r2SCAN-L run on rutile GeO2, +2% [110] uniaxial strain finished: cell volume per atom = 10 A^3/atom [experiment: unstrained GeO2 (P42/mnm): volume = 9.26 Å³/atom (diffraction)]